r2SCAN meta-GGA predicts that MoMgN2 (No. 194) (biaxial ε∥ = -1.5%, (10-10) plane) has a cell volume per atom of 9.4 Å³ per atom. As measured, unstrained MoMgN2 (P63/mmc) has a volume of 9.68 Å³/atom (298 K, diffraction).
r²SCAN-L predicts that Pd2InGa (P4/mmm) has a cell volume per atom of 16.4 Å³ per atom.